Benchmark for CuSbSe2 (Pnma)

Band gap. Calculations give 0.61 eV with HSE06+D3. In the lab it is 1.05 eV (optical gap, orthorhombic, single crystal, solvothermally grown) and 1.04 eV (optical gap, taken as an indirect gap, at an unstated temperature, by diffuse reflectance, on a powder).

Formation energy. Calculations give -0.179 eV/atom with HSE06+D3. In the lab it is -98.49 kJ/mol, or -0.2552 eV/atom (formation enthalpy, powder, 298 K, EMF) and -98.4 kJ/mol, or -0.255 eV per atom (formation enthalpy, at 298 K, by electromotive force measurements).